Calculated properties

Ca3VN3 [Cmcm], (001) surface, 10.0 Å film | hybrid DFT (HSE06) | calculated E_gap: 1.19 eV
Sc4Pt2AuAg [R-3m], (11-20) surface, 11.7 Å film | DFT (r2SCAN) | calculated E_gap: 0.00 eV
BaAu3Ge, (100) film, about 12 Å thick (on the ordered crystal's own axes), with Ag for the outermost Au | hybrid DFT (HSE06) | calculated E_gap: 0.00 eV
Ag2HgBr4 [I-4, #82] | hybrid DFT (HSE06) | calculated E_gap: 2.51 eV
BaGaAl(100) slab [P4/nmm, #129], 6.7 Å thin film | hybrid DFT (HSE06) | calculated E_gap: 0.00 eV
Lu4HfN4 [I4/m, #87] | DFT (PBEsol) | calculated E_gap: 0.00 eV
Hf5Ru4Co(101) slab [P4/mmm, #123], 9.4 Å thin film | DFT (r2SCAN) | calculated E_gap: 0.00 eV
Fe3Ni4Pd [Cmmm, #65] | PBEsol+DMFT | calculated E_gap: 0.00 eV
Ba2ScTiO6 [Fm-3m, #225] | vdW-DF-cx | calculated E_gap: 0.00 eV
WReS4, 2D form | DFT (r2SCAN) | calculated E_gap: 0.00 eV
YScCu2Ga2 [P-3m1], (11-20) surface, 8.5 Å film | hybrid DFT (HSE06) | calculated E_gap: 0.00 eV
PbTi2O5(100) slab [Pmmn, #59], 9.3 Å thin film | HSE12s | calculated E_gap: 4.23 eV
Zr2AuGe2 [P4/mbm, #127] | DFT (PBEsol) | calculated E_gap: 0.00 eV
Al2BP2As [P3m1, #156] | DFT (LDA) | calculated E_gap: 0.96 eV
Y2HfO5 [Cmcm], (001) surface, 10.8 Å film | vdW-DF-C09 | calculated E_gap: 3.39 eV
TeSO4 [Ima2, #46] | TASK | calculated E_gap: 4.17 eV
GaAl2P3 [P31m] | hybrid DFT (HSE06) | calculated E_gap: 2.38 eV
Sc4SiPS2, (100) thin film, ~10 Å thick, outermost Sc replaced by Al | hybrid DFT (HSE06) | calculated E_gap: 0.00 eV
Cd5S4Te [I-4m2], (100) surface, 4.2 Å film | hybrid DFT (HSE06) | calculated E_gap: 2.29 eV; vs measured: CdS0.8Te0.2 (alloy): optical gap = 2.0 eV (film, direct allowed transition, Tauc plot)
CoNbGe2(100) slab [P4/nmm, #129], 7.4 Å thin film | DFT (PBEsol) | calculated E_gap: 0.00 eV
ScNbRuRh(110) slab [F-43m, #216], 13.4 Å thin film | hybrid DFT (HSE06) | calculated E_gap: 0.00 eV
AuSb [Fm-3m, #225] | DFT (LDA) | calculated E_gap: 0.00 eV
In2Ga3N3As2(010) slab [Cm, #8], 7.2 Å thin film | HISS | calculated E_gap: 1.90 eV
Ti2Ta, (10-11) thin film, ~9 Å thick, outermost Ti replaced by Zr | WC | calculated E_gap: 0.00 eV
TiPt2Zn2(100) slab [C2/m, #12], 9.2 Å thin film | HSEsol | calculated E_gap: 0.00 eV
V3Cr5C4O4 [Cm] | DFT (PBEsol) (remark: doubtful) | calculated E_gap: 0.00 eV
SrAl [C2/m, #12] | DFT (PBEsol) | calculated E_gap: 0.00 eV
Cd4HgSeTe4(010) slab [Cm, #8], 4.5 Å thin film | hybrid DFT (HSE06) | calculated E_gap: 2.53 eV
Cs2BrClF12 [R-3, #148] | evGW0@PBEsol | calculated E_gap: 7.29 eV
In2S3(010) slab [P2_1/m, #11], 13.6 Å thin film | hybrid DFT (HSE06) | calculated E_gap: 2.30 eV; vs measured: bulk In2S3 (beta, tetragonal, I41/amd): band gap = 2.0 eV (single crystal, optical absorption)
NaTaBr6 [C2/m] | HSE06+D3 | calculated E_gap: 2.93 eV
BeHgZnTe3(010) slab [Imm2, #44], 6.4 Å thin film | hybrid DFT (HSE06) | calculated E_gap: 1.77 eV